First-principles data

B2 nickel monoaluminide (space group Pm-3m) / WC+SOC / computed E_gap 0.00 eV; vs experimental value: band gap = 0 eV (CsCl structure, metallic, no gap)
ZnPbTe2 (space group R3m), on the lattice of HgZnTe2 / GGA-PBEsol / computed E_gap 0.00 eV
M'-yttrium tantalate (space group P2/c) / GW (G₀W₀@PBEsol) / computed E_gap 5.82 eV; vs experimental value: optical gap = 5.1 eV (at an unstated temperature, from absorption and luminescence, on a powder)
SnBiSbSe4 (space group R3m) / HSE / computed E_gap 0.41 eV
ScInN2 (space group P3m1), on the lattice of InAlN2 / r²SCAN / computed E_gap 2.21 eV
ZnGeN2 (space group P3m1), +2.4% uniaxial strain along [11-20] / B3LYP (remark: doubtful: the step to a band edge, which was taken from another method's bands, may not hold here) / computed E_gap 0.54 eV; vs experimental value: unstrained ZnGeN2 (Pna21): band gap = 3.2 eV
RbCd2BO3F2 (space group R32) / GGA-PBE / computed E_gap 2.20 eV
ZrHfBa2O6 (space group P4/mmm), -0.8% biaxial strain in the (110) plane / HSE06@PBE / computed E_gap 5.16 eV
Al3NiRu2 (space group Cmmm), -1.5% biaxial strain in the (001) plane / GGA-PBEsol / computed E_gap 0.00 eV
zinc-blende gallium(III) arsenide (space group F-43m), +1.6% uniaxial strain along [110] / r2SCAN0 / computed E_gap 1.75 eV; vs experimental value: unstrained GaAs (F-43m): band gap = 1.43 eV (bulk)
TaOCl3 (space group P42/mnm), at 1.5 GPa / rev-vdW-DF2 / computed E_gap 2.88 eV
Mo2WZrS8 (space group Pmm2), -1% uniaxial strain along [100] / GFN1-xTB (tight binding) (remark: doubtful: it relaxed to a cell whose proportions differ from the given one's by over 8%) / computed E_gap 0.00 eV